We ran r²SCAN on Hf4CN2 (space group #139) and found that its density of states within about 0.2 eV of the Fermi energy is 0.440 states/eV per atom. When ReMo2S5Te (space group #8) is calculated with r2SCAN+D3(BJ), the atomic volume is 19.0 Å³/atom. We ran r2SCAN-L on ScAu5 (space group #123) and found that its density of states within about 0.2 eV of the Fermi energy is 0.380 states/eV per atom. When MnIrCoGe (space group F-43m) (at 12 GPa) is calculated with HISS, the theoretical band gap is 0.00 eV. We ran r²SCAN on Sr2Ni2Si5Ge (space group Amm2) (at 6 GPa) and found that its density of states within about 0.2 eV of the Fermi energy is 0.276 states/eV per atom. When Ti4RhPd (space group P4/mmm) (-3% biaxial strain in the (001) plane, other dimensions held) is calculated with AM05, the density of states within about 0.2 eV of the Fermi energy is 0.637 states/eV per atom, the energy difference ΔE with respect to the unstrained lattice is 33.87 meV per atom and the avg. in-plane stress (+ = tension) is -12.85 GPa. We ran r²SCAN on Cs2VMnF6 (space group #225) (keeping the Rb2VMnF6 lattice) and found that its theoretical band gap is 2.44 eV. When 3R-niobium disulphide (+1% biaxial strain parallel to (0001)) is calculated with optB88-vdW, the density of states within about 0.2 eV of the Fermi energy is 1.025 states/eV per atom, the Fermi velocity averaged over the Fermi surface is 2.036 10⁵ m/s, the energy difference ΔE with respect to the unstrained lattice is 3.206 meV per atom and the avg. in-plane stress (+ = tension) is 2.243 GPa. When Ti3Se (space group #63) is calculated with optPBE-vdW, the ΔE_f is -0.61 eV per atom. As measured, YTiGe (P4/nmm) has a = 4.034, c = 7.6 Å (powder X-ray diffraction). We ran r²SCAN on YTiGe (space group P4/nmm) and found that its unit cell dimension a is 4.056 angstrom, its lattice parameter c is 7.659 angstrom, its crystal density is 5.521 g/cm3, its ⟨d_NN⟩ is 2.824 angstrom and its average distance d_avg from Ge to the 9 nearest atoms is 2.895 angstrom. We ran SevenNet-l3i5 (machine-learned potential) on CdY2SiO6 (space group #148) and found that its lowest optical phonon frequency at Γ (imaginary shown as negative) is 119.5 cm⁻¹. When Ti6GaSi (space group #200) is calculated with HISS, the atomic volume is 15.8 Å³/atom.